Computed values

* B1 LaS: SCAN (remark: the same as without the splitting, since it is a metal in SCAN) maximum Gamma-point phonon wavenumber with the LO-TO correction 257 cm^-1
* chalcopyrite AlCuS2: HSEsol elastic constant C33 124 GPa, elastic constant C44 51.3 GPa, elastic constant C66 50.6 GPa
* cubic SnBaO3 (space group Pm-3m): vdW-DF2 ΔHf -2.38 eV/atom
* LaVO4 (space group P21/c): revPBE+D3 cell parameter a 6.726 angstrom, b 7.288 angstrom, unit-cell edge length c 8.407 angstrom, beta 125.84 deg; vs lab value: b = 7.283 Å (powder XRD at ambient pressure, on the paper's own axes)